{"formula": "Ca3TeO6", "sg": "P21/c", "xc": "Meep, on r²SCAN with the gap of HSE06", "metalens zone efficiency at 532 nm [%]": 18.1}
{"formula": "manganese tellurite (MnTeO3)", "sg": "Pnma", "xc": "r²SCAN+U", "r2SCAN+U BTE phonon MFP at 50% thermal conductivity accumulation at 300 K [nm]": 12.8, "Γ_4ph/Γ_total of heat-carrying phonons at 300 K (r2SCAN+U, BTE) [%]": 7.9}
{"formula": "Y2Si2O7", "sg": "P21/m", "xc": "Boltzmann equation in r²SCAN", "ratio of coherence conductivity κ_c to total lattice thermal conductivity κ_L at 300 K (BTE with the r2SCAN functional) [%]": 4.64, "lattice thermal conductivity anisotropy ratio κ_max/κ_min at 300 K (BTE, r2SCAN)": 1.15, "lowest principal lattice thermal conductivity at 300 K from the phonon Boltzmann equation with r2SCAN force constants [W/mK]": 6.99, "mean fractional phonon linewidth ⟨Γ/ω⟩ at T = 300 K from r²SCAN [%]": 1.5, "lattice thermal conductivity (κ_xx + κ_yy + κ_zz)/3 at 300 K (r2SCAN, BTE) [W/mK]": 7.44, "measured": "Y2Si2O7 (C2/m): thermal conductivity = 6.3 W/(m K) (polycrystal, 295 K, steady-state thermoreflectance)"}
{"formula": "magnesium gallium tin nitride MgGa2SnN4", "sg": "I-42m", "xc": "HSE06", "computed minimum direct energy gap [eV]": 2.40}
{"formula": "α-strontium aluminate", "case": "temperature: 300", "xc": "Boltzmann equation in PBEsol", "PBEsol-BTE ⟨κ_lat⟩ at 300 K [W/mK]": 2.46, "lattice thermal conductivity along the least conductive direction at 300 K (BTE, PBEsol) [W/mK]": 2.24, "ratio of highest to lowest directional lattice thermal conductivity at 300 K from the Boltzmann transport equation with PBEsol": 1.17, "mean relative phonon linewidth at 300 K (BTE, PBEsol) [%]": 2.51, "relative contribution of phonon coherences to the lattice thermal conductivity at 300 K (BTE, PBEsol) [%]": 22.73}
{"formula": "Mn3O6H", "sg": "Cm", "case": "(100) face", "xc": "r2SCAN", "remark": "may be polar", "surface energy σ [J/m²]": 0.93}
{"formula": "Ba6CeO8", "sg": "Fm-3m", "xc": "HSE06", "computed E_gap [eV]": 4.15}
{"formula": "sodium strontium ruthenium oxide NaSr7Ru2O12", "sg": "R32", "xc": "r2SCAN", "cell volume per atom [Å^3/atom]": 14.4}
{"formula": "holmium rhodium boride Ho2Rh5B4", "sg": "Fmmm", "xc": "r²SCAN+rVV10", "crystal density [g cm⁻³]": 10.09, "decomposition energy (negative if stable) [meV atom⁻¹]": 2, "N(E_F) [per eV per atom]": 0.32}
{"formula": "BaLaCuO5B", "sg": "P4bm", "xc": "r²SCAN with the gap of HSE06, with independent particles", "film extinction coefficient at 365 nm": 0.35, "n_film(365 nm)": 2.80}
{"formula": "Zr3Ti2Ge3", "sg": "P63/mcm", "xc": "r²SCAN+rVV10", "hyperbolic bandwidth [eV]": 0.00, "chroma √(a*² + b*²)": 5, "L* value": 78, "redness (a*)": -3, "color coordinate b*": 4, "minimum ħω_p over polarizations [eV]": 2.28}
{"formula": "YRhSi", "sg": "Pnma", "xc": "r2SCAN", "formation enthalpy [eV atom⁻¹]": -1.11}